Computed values

formula  case  method  computed E_gap [eV]  measured
luzonite-type InGa3N4  uniaxial [110] strain of -1%  HSE06 hybrid DFT  2.14  In0.25Ga0.75N (alloy, wurtzite, P63mc): band gap = 2.71 eV (film, spectroscopic ellipsometry)